DFT results

When tetragonal cerium disilicide (CeSi2) (I41/amd) is calculated with DFT (r2SCAN), the V/N is 20.3 Å³/atom.
We ran r2SCAN+rVV10 on orthorhombic Cs2AgSb (Cmcm) and found that its V/N is 40.8 Å³/atom.
When MoO2F2 (Fmm2) is calculated with r2SCAN+rVV10, the V/N is 12.6 Å³/atom.
We ran DFT (r2SCAN) on monoclinic TlBa2PaO6 (C2/m) and found that its V/N is 16.6 Å³/atom.
We ran DFT (r2SCAN) on trigonal La2PtO2 (P-3m1) and found that its V/N is 20.2 Å³/atom.
We ran r2SCAN+rVV10 on rhombohedral Li4BeN2 (R-3m) and found that its V/N is 9.2 Å³/atom.
We ran r2SCAN+rVV10 on orthorhombic tin monosulfide (SnS) (Ama2) and found that its V/N is 24.4 Å³/atom. In the lab, SnS (Pnma) shows a volume of 24.54 Å³/atom (diffraction).
When orthorhombic Li4TlSe (Cmcm) is calculated with DFT (PBE), the V/N is 18.9 Å³/atom.